SnRhHfLi (F-43m)
functional: MGGAC
remark: doubtful
average electron effective mass: 2.56 m_0

PtSc6S2 (P-62m)
functional: r2SCAN+SOC
V/N: 19 Å³/atom

Ta3VC4 (Pm-3m)
functional: PBEsol+DMFT
largest paramagnetic-state d-shell local moment at long times: 0.296 μ_B
largest equal-time local magnetic moment of any d shell: 1.800 μ_B
mass enhancement factor: 1.191

TiO (Fm-3m)
functional: mBEEF
V/N: 10 Å³/atom
experiment: volume 9.11 Å³/atom (diffraction)